DFT results

orthorhombic LaZr₂CoIr (No. 63); r2SCAN; average volume per atom: 21 Å3/atom
D019 MoIr₃; r2SCAN; average volume per atom: 14 Å3/atom [measured: volume 14.29 Å³/atom (diffraction)]
tetragonal Mg₂SiTe₄ (No. 121); PET-MAD-S 1.6+D3(BJ) (machine-learned potential); average volume per atom: 34 Å3/atom
tetragonal MgAg₂TiS₄ (No. 82); MACE-MPA-0 (machine-learned potential); average volume per atom: 24 Å3/atom
VO2 (P63/mmc); HSE06+D3(BJ); average volume per atom: 10 Å3/atom [measured: VO2 (P21/c): volume 9.84 Å³/atom (diffraction)]
tetragonal ordered KLiSe₀.₇₅S₀.₂₅ (No. 107); PBEsol; average volume per atom: 23 Å3/atom
zinc-blende Si₀.₅Ge₀.₅, +0.75% strain applied along the [110] axis; HSE06; average volume per atom: 21 Å3/atom
hexagonal Zr₂VC (No. 187); HSE06; average volume per atom: 16 Å3/atom
orthorhombic Ir₂PdCd₃ (No. 65); SevenNet-0 (machine-learned potential); average volume per atom: 17 Å3/atom
trigonal ordered In₀.₂₅Ga₀.₇₅Te₀.₅S₀.₅ (No. 156), at 1.5 gigapascals; LDA; average volume per atom: 24 Å3/atom
BaZnSn (P63/mmc); PBEsol; average volume per atom: 30 Å3/atom [measured: volume 31.37 Å³/atom (diffraction)]
orthorhombic aluminum chloride oxide (No. 59); SevenNet-0+D3(BJ) (machine-learned potential); average volume per atom: 15 Å3/atom [measured: volume 16.71 Å³/atom (diffraction)]
InI (Cmme); rVV10; average volume per atom: 39 Å3/atom [measured: InI (Cmcm): volume 37.35 Å³/atom (diffraction)]
SnGe (P-6m2); r2SCAN; average volume per atom: 29 Å3/atom
rhombohedral TiSnPtS₆ (No. 146); r2SCAN+D3(BJ)+SOC; average volume per atom: 21 Å3/atom
monoclinic tungsten diphosphide, -1.5% strain applied along the [100] axis; SG4; average volume per atom: 14 Å3/atom [measured: unstrained WP2 (C2/m): volume 14.60 Å³/atom (diffraction)]